Calculated properties

Compound	Space group	Case	Functional	Remark	Result	observed
Ti3Cr2	R-3m	-	DFT (PBEsol)	-	formation energy 0.0 eV atom⁻¹	-
B2 TaRu	-	-	LAK	-	volume 16 Å³ per atom	volume = 16.19 Å³/atom (diffraction)
intermetallic Pt3Cu3Al2	Pmmm, orthorhombic	-	EAM (force field)	doubtful: it relaxed to a cell whose proportions differ from the given one's by over 8%	compression modulus 163 GPa	-
3R-tantalum diselenide	-	at 4 GPa	r²SCAN+D3(BJ)	-	volume 20 Å³ per atom	TaSe2 (P63/mmc) at ambient pressure: volume = 21.67 Å³/atom (diffraction)
HoGa2 (holmium digallide)	Fd-3m, cubic	-	MACE-MPA-0 (machine-learned potential)	-	lowest optical phonon frequency at Γ (imaginary shown as negative) 54.39 cm-1	-
In2Al5P5Sb2	R3m, rhombohedral	uniaxial strain ∥ [11-20]: -1.5%	HSE06 hybrid DFT	-	average strain perpendicular to the loading direction 0.370 %	-
intermetallic MgLaNi2Ga2	P-3m1, trigonal	+2.4% (0001) biaxial strain	r2SCAN meta-GGA	doubtful	ΔE vs. the undeformed cell 12.29 meV per atom	-
In2Ga4SeS5	Cm, monoclinic	-	r2SCAN meta-GGA	-	calculated smallest direct gap 1.500 eV	-
MoCo2NiSi5	Cm	-0.5% uniaxial strain along [001]	DFT (PBEsol)	-	electronic density of states near the Fermi level (within about 0.2 eV) 0.145 states/eV per atom; ΔE vs. the undeformed cell 0.239 meV per atom; uniaxial stress (+ tensile, − compressive) -1.149 GPa	-
CsPbI3 (cesium lead iodide)	Cmcm, orthorhombic	-	DFT (PBEsol)	-	volume 44 Å³ per atom	CsPbI3 (Pnma): volume = 44.39 Å³/atom (293 K, diffraction)
PtRe2Se2Te4	P-6m2, hexagonal	-	r2SCAN meta-GGA	-	magnetization M 0.2 Bohr magnetons per atom	-
intermetallic Zr6Mo	R-3, rhombohedral	-	EAM (force field)	-	lowest optical phonon frequency at Γ (imaginary shown as negative) 10.97 cm-1	-
Ni2Al3	I4/mmm	-	SCAN+rVV10	-	formation energy -0.6 eV atom⁻¹	Ni2Al3 (P-3m1): formation enthalpy = -67.5 kcal/mol (298 K)
intermetallic Cr3Cu	Cmmm, orthorhombic	-	HSE06 hybrid DFT	-	formation energy 1.0 eV atom⁻¹	-
intermetallic Mn5Ir	Amm2, orthorhombic	in the unit cell of Mn5Ni	DFT (PBEsol)	-	calculated energy gap 0.0 eV	-
V2GaS4 (vanadium gallium sulfide)	I41/amd, tetragonal	uniaxial strain ∥ [110]: -2%	DFT (PBEsol)	-	volume 17 Å³ per atom	-
ScIrFeB2 (scandium iridium iron boride)	I-4m2, tetragonal	-	r2SCAN meta-GGA	-	volume 11 Å³ per atom	-
HfFeGe (hafnium iron germanide)	P63/mmc, hexagonal	-	r2SCAN meta-GGA	-	volume 16 Å³ per atom	-
CsMg4PAs2	P4/mmm, tetragonal	-	HSE06 hybrid DFT	without LO-TO splitting	ω_max(Γ) 325 cm-1	-
intermetallic NbRuFeIn	F-43m, cubic	-1.5% (001) biaxial strain	vdW-DF	-	calculated energy gap 0.0 eV	-
SnZn4Se5 (tin zinc selenide)	I4/mmm, tetragonal	at 5 GPa	DFT (PBEsol)	-	volume 19 Å³ per atom	-
C4H8Cl2N8Zn	P21/c, monoclinic	at 6 GPa	r²SCAN+D3(BJ)	-	maximum distance from Cl to its first-shell neighbors 2.525 angstrom; change in cell volume -18.81 %	-
SrPdCu4	P-6m2	-0.75% biaxial strain in the (0001) plane	DFT (PBEsol)	-	ΔE vs. the undeformed cell 1.467 meV per atom; half-trace of the in-plane stress tensor (compression negative) -1.312 GPa	-
FeCoF6	R-3	-	WC	-	magnetization M 0.1 Bohr magnetons per atom	-
Fe2Pd7	Fmmm	spins ferromagnetic	r2SCAN meta-GGA	-	electronic density of states near the Fermi level (within about 0.4 eV) 0.681 states/eV per atom; degree of spin polarisation around E_F -50.98 %; largest local spin magnetic moment μ_spin 3.430 μ_B	-
SrPbF6 (strontium hexafluoroplumbate)	R-3, rhombohedral	-	r2SCAN meta-GGA	-	formation energy -2.9 eV atom⁻¹	-
intermetallic RuCu11	C2/m, monoclinic	-	DFT (PBEsol)	-	electronic density of states near the Fermi level (within about 0.4 eV) 0.477 states/eV per atom; shear modulus (VRH average) 58.92 GPa; modulus of elasticity (Hill average) 159.3 GPa; VRH Poisson's ratio 0.352; polycrystalline P-wave velocity 5.184 km/s; speed of sound (shear waves, polycrystal) 2.479 km/s	-
SrCaSe4	P4/nbm	-	HSE06 hybrid DFT	-	crystal density 4.698 g/cm³; average nearest-neighbor distance 2.640 angstrom; unit cell dimension a 6.342 angstrom; c-axis length 7.797 angstrom; mean first-shell distance at the Se site 2.385 angstrom	-
LaLuO3	Pnma	-	r2SCAN meta-GGA	-	unit cell dimension a 6.015 angstrom; lattice parameter b 8.387 angstrom; c-axis length 5.825 angstrom; crystal density 8.179 g/cm³; average nearest-neighbor distance 2.243 angstrom; smallest first-neighbour distance of oxygen 2.204 angstrom	-
WMo3Se8	P-6m2	-3% biaxial strain in the (0001) plane, other dimensions held	r2SCAN meta-GGA	-	average electron effective mass 0.44 m_0	-
Nb2ZrSe4Te2	P-3m1, trigonal	-	r²SCAN+D3(BJ)	-	electronic density of states near the Fermi level (within about 0.2 eV) 0.536 states/eV per atom	-
LaLuTa2N4O2	Fmm2, orthorhombic	-	mBEEF	doubtful: it includes the strain energy of another functional's geometry	formation energy -2.0 eV atom⁻¹	-